DFT results

Task: estimate the r²SCAN result for CuLa2N3 (Immm).
Answer: average volume per atom 15.0 Å^3/atom

Q: What does r²SCAN give for AlNi12P3 (P4/mmm) (at 6 gigapascals)?
A: The average volume per atom is 10.2 Å^3/atom.

Q: What does r²SCAN+D3(BJ) give for 2H-NbS2 (P63/mmc) (started as trigonal prismatic (2H))?
A: The mass density is 4.436 g/cc, the mean NN distance is 2.472 Å, the a-axis lattice constant is 3.334 Å, the c lattice constant is 12.21 Å and the d_min(Nb–any atom) is 2.472 Å.
As measured, it has a density of 4.41 g/cm³ (hexagonal) and a = 3.31, c = 11.89 Å (2H, diffraction).

Q: What does N12 give for Al3Zr2Hf2 (P6/mmm) (-1% (0001) biaxial strain)?
A: The D(E) averaged from about 0.2 eV below to about 0.2 eV above EF is 0.520 states/eV per atom, the energy difference ΔE with respect to the unstrained lattice is 3.465 meV per atom and the ⟨σ∥⟩ (tension positive) is -2.638 GPa.

Task: estimate the HSE12 result for VTl2SCl5 (I4mm) (+2% (001) biaxial strain).
Answer: calculated VBM–CBM gap 2.47 eV

Task: estimate the SevenNet-l3i5 (machine-learned potential) result for Zr4N2SbS (P-6m2) (remark: doubtful: it relaxed to a cell whose proportions differ from the given one's by over 8%).
Answer: frequency of the lowest Γ-point optical mode (negative values denote imaginary frequencies) 66.20 cm-1

Q: What does HSE give for SnAg2Ca3 (P4/mmm) (cell parameters taken from Ca3Ag2Ga)?
A: The incompressibility is 44 GPa.

Task: estimate the r²SCAN result for InAuCuPd (Pmmm) (at 4.5 gigapascals).
Answer: a-axis lattice constant 3.821 Å, b-axis lattice constant 3.949 Å, c lattice constant 4.136 Å, mass density 12.82 g/cc, mean NN distance 2.747 Å and minimum distance from Pd to its nearest neighbors 2.747 Å

Q: What does TASK give for 3R-Lu2CCl2 (uniaxial strain ε = -1% along [1-100]) (remark: doubtful)?
A: The CBM effective mass is 0.51 m_e.

Task: estimate the r²SCAN result for HgCu2GeSe3Te (Amm2).
Answer: average volume per atom 24.6 Å^3/atom

Task: estimate the vdW-DF-C09 result for SrCaZrVO6 (F-43m) (remark: doubtful: it includes the strain energy of another functional's geometry).
Answer: heat of formation -3.32 eV/atom

Q: What does r²SCAN+D3(BJ) give for TaSn3Se8 (P-3m1)?
A: The D(E) averaged from about 0.4 eV below to about 0.4 eV above EF is 0.207 states/eV per atom.

Q: What does LDA (VWN) give for NiAs-type SnIr (-1.5% (11-20) biaxial strain)?
A: The D(E) averaged from about 0.2 eV below to about 0.2 eV above EF is 0.419 states/eV per atom and the mean carrier speed at the Fermi energy is 7.338 10⁵ m/s.

Q: What does rev-vdW-DF2 give for 1T-TaS2 (P-3m1) (-0.75% uniaxial strain along [11-20])?
A: The average volume per atom is 19.0 Å^3/atom.
In experiments on unstrained TaS2 (Fmm2), the volume is 35.06 Å³/atom (diffraction).

Task: estimate the GGA-PBEsol result for MnFeCo3Pd3 (P4mm) (on the lattice of MnFeCo3Ni3).
Answer: D(E) averaged from about 0.2 eV below to about 0.2 eV above EF 1.152 states/eV per atom, spin polarisation of the electronic states near the Fermi level 24.33 % and largest local magnetic moment (spin contribution) 2.753 μ_B

Task: estimate the LDA result for NbSn2Te6 (C2/m).
Answer: calculated VBM–CBM gap 0.00 eV

Q: What does r²SCAN give for NbTaSc2O8 (Pnc2) (at 8 gigapascals)?
A: The longest O–neighbour distance in the first coordination sphere is 2.129 Å and the (V − V0)/V0 is -3.441 %.

Task: estimate the HSE result for AgInPb5 (P4/mmm).
Answer: calculated VBM–CBM gap 0.00 eV

Q: What does revTPSS give for MgGaInO4 (R3m) (-1.6% (0001) biaxial strain) (remark: doubtful)?
A: The hole conductivity effective mass (directional harmonic mean) is 2.635 m_e.

Task: estimate the LDA result for SnFe3 (Pm-3n).
Answer: net spin moment 1.76 μB per atom
As measured, SnFe3 (P63/mmc) has a net moment of 1.7 μB/atom (at 2 K, by SQUID magnetometry, on a single crystal).

Task: estimate the SOGGA result for Ni8As2P (C2/m) (-0.8% (001) biaxial strain).
Answer: D(E) averaged from about 0.4 eV below to about 0.4 eV above EF 0.577 states/eV per atom

Task: estimate the r²SCAN result for Zn4S2SeTe (P3m1) (uniaxial strain ε = +2% along [0001]).
Answer: ⟨ε⊥⟩ -0.430 %

Q: What does r²SCAN give for FeSc3O6 (Cmc2_1) (without spin polarization)?
A: The energy relative to the ferromagnetically initialized state is 2358 meV per Fe atom.

Q: What does PET-MAD-S 1.6 (machine-learned potential) give for AlTi3C2 MAX phase?
A: The average volume per atom is 12.8 Å^3/atom.

Q: What does PET-OMAD-S (machine-learned potential) give for LuIrAl (P-62m) (remark: without LO-TO splitting)?
A: The top zone-centre optical mode is 341 cm-1.

Q: What does DD-r²SCANH give for cinnabar (HgS) (at 2 gigapascals)?
A: The calculated VBM–CBM gap is 2.12 eV.
In experiments on HgS (P3221) at ambient pressure, the band gap is 2.0 eV.

Task: estimate the EAM (force field) result for MgPd4Pt4 (I4/mmm) (remark: without LO-TO splitting).
Answer: top zone-centre optical mode 373 cm-1

Q: What does PET-OMat-S (machine-learned potential) give for InAl2Co4Mn (Pmmm)?
A: The average volume per atom is 12.6 Å^3/atom.

Q: What does GGA-PBEsol give for Ti2RuO6 (P312) (cell parameters taken from TaTi2O6)?
A: The net spin moment is 0.22 μB per atom.

Q: What does r²SCAN give for InHF2 (P6_3/mmc)?
A: The incompressibility is 23 GPa.

Task: estimate the r²SCAN result for UNi2P2O10 (P-1).
Answer: net spin moment 0.00 μB per atom

Q: What does r²SCAN+SOC give for InMn5 (Cmmm) (remark: doubtful)?
A: The D(E) averaged from about 0.2 eV below to about 0.2 eV above EF is 0.889 states/eV per atom, the largest local magnetic moment (spin contribution) is 3.556 μ_B and the largest magnitude of the atomic orbital moment μL is 0.011 μ_B.